First-principles data

Ca₂ZnN₂ [C2/m, No. 12] | PET-OMat-S (machine-learned potential) | energy of formation -0.67 eV per atom [experiment: Ca2ZnN2 (I4/mmm): formation enthalpy -378.9 kJ/mol, or -0.7854 eV/atom (powder, high-temperature oxide melt drop solution calorimetry)]
Y₆Sb₃AsSe₂ [C2, No. 5] | PET-OMat-S (machine-learned potential) | transverse speed of sound in a polycrystal 2.588 km/s | elastic Debye temperature 284.8 K
Pb₃MgSnS₅ [R3m, No. 160] | DFT-HSE06 | computed smallest direct gap 0.770 eV
TiWCoCu [Pmmm], +2% uniaxial strain along [001], other dimensions held | DFT-HSE06 | computed band gap 0.00 eV
IrCuPt₄ [I422, No. 97] | DFT-PBEsol | density of states within about 0.2 eV of the Fermi level 1.172 states/eV per atom | Drude plasma energy (mean over directions) 3.499 eV | Drude plasma energy (in the basal plane) 2.762 eV | Drude plasma energy (along c) 4.634 eV | resistivity times mean free path, ρλ (mean over directions) 12.36 10⁻¹⁶ Ω m² | resistivity times mean free path, ρλ (in the basal plane) 18.44 10⁻¹⁶ Ω m²
PdNi₂Ga [P4/mmm, No. 123] | r2SCAN+rVV10 | computed band gap 0.00 eV
Fr2Cs2CuBr3 [Cmmm] | r2SCAN+D3(BJ) | volume 49.2 Å³ per atom
Y₃PdHg₂ [P3̄m1, No. 164] | r2SCAN+SOC | energy of formation -0.75 eV per atom
Pt₇Ni₂ [P3̄1m, No. 162], biaxially strained by +2.4% in the (112̄0) plane, cell otherwise fixed | SevenNet-0 (machine-learned potential) (remark: without LO-TO splitting) | top optical phonon 181 cm⁻¹
AlB₂N₃ [Cmc2₁, No. 36], at 4 GPa | evGW0@PBEsol | computed smallest direct gap 6.485 eV
Mg₄S₂SeTe [I4̄2m, No. 121] | M06-SX | computed smallest direct gap 3.269 eV
HgZn3S2Se2 [Pmm2] | DFT-r2SCAN | lattice constant a 3.966 Å | lattice constant b 3.991 Å | lattice constant c 11.43 Å | density 5.680 g/cm³ | mean distance to the nearest neighbour 2.405 Å
Hf₄Zr [I4/m, No. 87], keeping the Sc₄Zr lattice | rev-vdW-DF2 | density of states within about 0.2 eV of the Fermi level 1.543 states/eV per atom
SrPb₂Bi [P4/mmm, No. 123] | DFT-PBEsol | computed band gap 0.00 eV
Al₃P₂Sb [P4̄m2, No. 115] | DFT-HSE06 | lattice constant a 4.037 Å | lattice constant c 17.06 Å | density 3.162 g/cm³ | mean distance to the nearest neighbour 2.455 Å
In₃Al₂AsSb₄ [R3m, No. 160] | DFT (LDA) | energy of formation -0.13 eV per atom
Rb3NbSeTe3 [R3m], +2.4% biaxial strain in the (0001) plane, other dimensions held | DFT (LDA) | computed smallest direct gap 1.152 eV
sodium zinc antimonide [P6̄m2, No. 187] | PET-MAD-S 1.6 (machine-learned potential) | elastic constant C44 4.04 GPa | Poisson's ratio (Hill average) 0.297
LuHBrI [P6₃mc, No. 186] | PET-MAD-S 1.6+D3(BJ) (machine-learned potential) | energy of formation -1.64 eV per atom
AgHg₂BSe₂S₂ [Pmn2₁, No. 31] | DFT-r2SCAN | hole mass (harmonic mean over directions) 0.227 m_e | highest zone-centre vibration of the computed cell 647.9 cm⁻¹ | energy of mixing from AgHg2BS4 and AgHg2BSe4 in the Pmn21 structure -6.372 meV/atom
YTi₂InC [P4/mmm, No. 123], keeping the ScTi₂InC lattice | HISS+SOC | density of states within about 0.2 eV of the Fermi level 0.469 states/eV per atom
galena (lead sulfide) | r2SCAN+rVV10 | volume 26.2 Å³ per atom [experiment: volume 26.06 Å³/atom (250 K, diffraction)]
ScInN2 [R3m] | DFT-PBEsol | volume 14.8 Å³ per atom
Sr2ZnCdO2Te2 [Cm] | DFT (LDA) | computed band gap 1.32 eV
MgB2C2 [Pnnm], +1.8% shear strain between [010] and [001] | DFT-PBEsol (remark: without LO-TO splitting) | top optical phonon 1155 cm⁻¹
Cs₃KAu₂AsP [Pm, No. 6] | PET-MAD-S 1.6 (machine-learned potential) | volume 34.5 Å³ per atom
CsMg4PAs2 [P4/mmm], -1% biaxial strain in the (100) plane | MACE-MPA-0 (machine-learned potential) | volume 26.5 Å³ per atom
MgAg₂GeO₄ [I4̄, No. 82] | DFT-r2SCAN | volume 13.7 Å³ per atom
CsAgPtF₆ [P312, No. 149] | DFT-PBEsol | energy of formation -1.69 eV per atom
Ba₂HfPdO₆ [Fm3̄m, No. 225] | DFT-r2SCAN | energy of formation -2.71 eV per atom
MnFe₂Co [R3̄m, No. 166] | DFT-PBEsol (remark: doubtful; without LO-TO splitting) | top optical phonon 261 cm⁻¹
CaV2O4 [Fd-3m] | PET-OMat-S (machine-learned potential) (remark: without LO-TO splitting) | top optical phonon 634 cm⁻¹